Computed values

Formula & Symmetry & Functional & Arithmetic mean of the Voigt and Reuss shear moduli [GPa] & Hill-averaged Young's modulus [GPa] & Poisson's ratio (Voigt–Reuss–Hill average) & Polycrystalline P-wave velocity [km s⁻¹] & Polycrystalline transverse sound velocity [km s⁻¹] & Debye temperature derived from elastic moduli [K] & measured \\
\hline
Al & Fm-3m & SevenNet-0 (machine-learned potential) & 22.22 & 61.06 & 0.374 & 6.366 & 2.857 & 377.2 & shear modulus = 25 GPa, Young's modulus = 70 GPa (bulk), Poisson's ratio = 0.34 (bulk), longitudinal speed of sound = 6.42 km/s (polycrystal, 295 K), transverse speed of sound = 3040 m/s (298 K, rolled), Debye temperature = 394 K (fcc) \\